* InCu4Au (#216): DFT (LDA) density of states within about 0.2 eV of the Fermi level 0.376 states/eV per atom
* In4P3Sb (#25): hybrid DFT (HSE06) volume 27.8 Å³/atom
* AuCs2P (#63): DFT-PBEsol bulk modulus 19 GPa
* Y2OH4 (#166): hybrid DFT (HSE06) elastic constant C13 41.46 GPa, elastic constant C33 196.8 GPa, elastic constant C44 56.89 GPa, Poisson's ratio (Hill average) 0.253, longitudinal speed of sound in a polycrystal 6.359 km/s, transverse speed of sound in a polycrystal 3.659 km/s
* WTaTi2N2 (#99): DFT (r2SCAN) lattice constant a 3.055 Å, lattice constant c 7.887 Å, density 11.02 g/cm³, mean distance to the nearest neighbour 2.168 Å
* Al2CuNi3 (#123): hybrid DFT (HSE06) density of states within about 0.2 eV of the Fermi level 0.304 states/eV per atom
* SnIn2TeO8 (#65): DFT-PBEsol transverse speed of sound in a polycrystal 3.270 km/s, elastic Debye temperature 469.8 K
* AuKRbAs (#11): optB88-vdW electron effective mass 0.34 m_e
* Tl2MgCaI6 (#6): r2SCAN+rVV10 lowest optical phonon at the zone centre (negative if imaginary) 23.73 cm⁻¹
* InGaSe2 (R3m): AM05 density of states within about 0.2 eV of the Fermi level 0.207 states/eV per atom, mean Fermi velocity 5.800 10⁵ m/s
* MgLiH3 (#161): DFT-PBEsol mean electronic relative permittivity 4.156, long-wavelength refractive index (mean over directions) 2.039, birefringence (extraordinary less ordinary index) 0.014
* Mn8CN (#225): DFT (r2SCAN) calculated band gap 0.00 eV
* zinc-blende CdTe (F-43m), +3% uniaxial strain along [001], other dimensions held: hybrid DFT (HSE06) calculated band gap 1.38 eV [expt.: unstrained CdTe (zinc blende, F-43m): band gap 1.5 eV]
* KO4Cl (#121): DFT (r2SCAN) formation energy -0.72 eV/atom [expt.: KO4Cl (Pnma): formation enthalpy -432.8 kJ/mol (298.15 K, evaluated thermochemical table)]
* YK2O6I (#225), +3% biaxial strain parallel to (001), zero out-of-plane strain: DFT (LDA) energy relative to the unstrained cell 23.60 meV/atom, mean in-plane stress, positive in tension 8.327 GPa
* C40 chromium disilicide, uniaxially strained by +1.5% along [11-20]: DD-r2SCANH calculated smallest direct gap 0.998 eV [expt.: unstrained CrSi2 (P6222): smallest direct gap 0.67 eV (optical absorption)]